First-principles data

Compound, Symmetry, System, Theory, Theoretical VBM–CBM gap [eV], measured
La3Mg2Ga, P-3m1, on the lattice of La3In2Ga, HSE06, 0.00, -
Ta2SiP3, P-4m2, on the lattice of Hf2SiP3, TM, 0.00, -
Pt4Cd, R-3m, -, HSE06, 0.00, -
Ba2TlTaO6, Fm-3m, -0.8% uniaxial strain along [001], LDA, 2.54, -
NaIn2GaF6, Fm-3m, -, HSE06, 4.08, -
Ga2Al3P3As2, R3m, -, PBEsol, 1.12, -
CaLaRhNi, Amm2, -, WC, 0.00, -
GaAlS2Se, Cm, +0.5% biaxial strain in the (100) plane, PBEsol, 1.76, -
YAgSe2, C2/m, -, r2SCAN0, 3.60, -
MgCdS2, R-3m, -, HSE06, 2.24, -
InGa2B2As5, R3m, at 3 GPa, HISS+SOC, 0.50, -
inverse perovskite Sr3NSb, -, -, HSE06, 0.94, "band gap 1.15 eV (powder, diffuse reflectance)"